Simulation summary

| Crystal | Space group | Case | Method | Remark | Result | experiment |
|---|---|---|---|---|---|---|
| Sn4S5Se3 | R3m | - | HSE06 hybrid DFT | - | theoretical band gap 1.42 eV | SnS1.25Se0.75 (alloy, P-3m1): optical gap = 1.71 eV (300 K, piezoreflectance) |
| VSSe | - | isolated sheet | PW91 | - | theoretical band gap 0.00 eV | - |
| HfSiC2 | P3m1 | - | GGA-PBE | - | average electron effective mass 0.86 mₑ | - |
| Pb2ZrTiO6 | P4mm | Al(Pb), 1 in 6 | GGA-PBEsol | - | substitution energy -0.78 eV | - |
| TaNbAsP(100) slab | Imm2 | 8.4 Å film | GGA-PBE | - | mean density of states in a window of roughly ±0.2 eV centred on E_F 0.604 states/eV per atom | - |
| PbSnSTe | R3m | - | GGA-PBEsol | - | theoretical largest E_g near the Fermi energy 0.253 eV; theoretical gap between the highest occupied and lowest unoccupied levels 0.253 eV | - |
| Cu2InAlSe4(11-20) slab | P-3m1 | 7.9 Å film | GGA-PBE | - | valence band maximum below the vacuum level 5.66 eV | - |
| Ga4PAs2Sb | Pm | - | GFN1-xTB (tight binding) | - | average volume per atom 24.8 Å³ per atom | - |
| Sr2SbVO6 | Fm-3m | - | PET-OMat-S (machine-learned potential) | - | Hill shear modulus 64.87 GPa; Hill Young's modulus E_H 170.2 GPa; c11 213.0 GPa; c12 120.3 GPa; c44 81.30 GPa; highest Gamma-point phonon wavenumber of the calculated cell 799.0 cm^-1 | - |
| RhCuAl2 | P4/mmm | (110) surface, 8.4 Å film | GGA-PBEsol | - | average nearest-neighbor distance ⟨d_NN⟩ 2.533 Å; extent of the slab's atomic coordinates along the surface normal 6.454 Å; shortest interatomic contact 2.471 Å | - |
| Pd6GeSi2 | P31m | Au(Pd) (11-fold site), 1 in 18 | GGA-PBEsol | - | mean density of states in a window of roughly ±0.4 eV centred on E_F 0.177 states/eV per atom | - |
| Ga5P2As2Sb(010) slab | Cm | 6.0 Å film | GGA-PBEsol | - | γ_surf 0.73 J/m² | - |
| Al2In2P2AsSb | Pmm2 | - | r²SCAN+D3(BJ)-ATM | - | hole effective mass (harmonic mean over directions) 0.207 mₑ; Hill shear modulus 35.79 GPa; Hill Young's modulus E_H 91.48 GPa; highest Gamma-point phonon wavenumber of the calculated cell 389.1 cm^-1; isotropic Poisson ratio (VRH) 0.278; hardness (Vickers, empirical estimate) 5.404 GPa | - |
| Ga4Al3As7 | R3m | Sn substituting for Al (site 2 of 3), 1 in 9 | HSE06 hybrid DFT | doubtful: the moment doesn't fit the electron count, so bands are partly filled on this k-mesh | theoretical largest E_g near the Fermi energy 1.271 eV; theoretical gap between the highest occupied and lowest unoccupied levels 0.000 eV; total magnetization of the cell 0.500 Bohr magnetons; highest spin magnetic moment among all atomic sites 0.068 Bohr magnetons | - |
| La2YScO6 | Amm2 | neutral Sc(i), 30-atom cell | GGA-PBEsol | doubtful | total magnetization of the cell 1 Bohr magnetons | - |
| BAs | P-6m2 | isolated sheet, 2 layers | HSE06@PBE | - | theoretical E_g (direct) 1.135 eV | bulk BAs (zinc blende, F-43m): smallest direct gap = 4.12 eV (300 K, spectroscopic ellipsometry) |
| CoCrFeO4 | Imma | - | GGA-PBE | not the ground state | average volume per atom 10.1 Å³ per atom | - |
| hexagonal MoTe2 | - | - | r²SCAN+rVV10 | - | average volume per atom 25.8 Å³ per atom | volume = 24.96 Å³/atom (diffraction) |
| 1T-SnSe2 | P-3m1 | sheet, 3 layers | PBE+D3 | - | electron affinity 5.29 eV | SnSe2 (P-3m1): electron affinity = 5.18 eV (n-type) |
| Fe4Co | I4/mmm | - | GGA-PBEsol | - | unit cell dimension a 2.801 Å; c-axis lattice parameter 14.09 Å; volumetric mass density 8.479 g cm⁻³; average nearest-neighbor distance ⟨d_NN⟩ 2.424 Å; shortest interatomic contact 2.423 Å | - |
| FeCu4Al5 | P4/mmm | Co(Fe), 1 in 4 | GGA-PBEsol | - | unit cell dimension a 2.890 Å; c-axis lattice parameter 15.03 Å; mean dopant-site bond length (CN = 8) 2.448 Å; change in average atomic volume -0.047 % | - |
| Na2CdSiO4 | C2221 | Ga(Si), 1 in 4 | SCAN | - | total magnetization of the cell 1 Bohr magnetons; highest spin magnetic moment among all atomic sites 0.156 Bohr magnetons | - |
| MnCoSn2O6 | R3 | - | PBE+U | not the ground state | net magnetic moment μ 0.80 μ_B/atom | - |
| Zn3SSeTe | P3m1 | - | PBE0 | - | theoretical largest E_g near the Fermi energy 1.973 eV; theoretical gap between the highest occupied and lowest unoccupied levels 1.973 eV | - |
| ZrTa2C3 | Pmmn | neutral Ta vacancy (site 1 of 2), 24-atom cell | GGA-PBE | - | average displacement of first-nearest-neighbor atoms away from the defect site 0.083 Å; maximum host-atom displacement 0.105 Å | - |
| BaSrNb2O6 | Fm-3m | K(Sr), 1 in 4 | GGA-PBE | doubtful | mean density of states in a window of roughly ±0.4 eV centred on E_F 0.251 states/eV per atom | - |
| SrCu5 | P6/mmm | neutral Va(Sr), under +3% of biaxial strain in the (0001) plane, 36-atom cell | GGA-PBE | - | average displacement of first-nearest-neighbor atoms away from the defect site -0.016 Å; maximum host-atom displacement 0.285 Å | - |
| BP | - | isolated sheet | HSE06 hybrid DFT | - | valence band maximum below the vacuum level 5.45 eV | - |
| 1T-IrTe2 | - | Sb(Te), 1 in 18 | rev-vdW-DF2 | - | mean density of states in a window of roughly ±0.4 eV centred on E_F 0.563 states/eV per atom | - |
| ZrSi2(001) slab | Cmcm | 9.2 Å film | PET-OMat-S (machine-learned potential) | - | γ_surf 1.53 J/m² | - |
| AgAl3 | - | (11-20)-oriented film, about 10 Å thick, with Zn for the outermost Ag | GGA-PBEsol | - | mean density of states in a window of roughly ±0.2 eV centred on E_F 0.453 states/eV per atom | - |
| CuGaSSe | Cc | neutral S vacancy, under +0.75% of biaxial strain in the (001) plane ({001} on the underlying tetragonal axes), 32-atom cell, from the pure elements | PW91 | doubtful: it includes the strain energy of another functional's geometry | formation energy E_f 2.71 eV | - |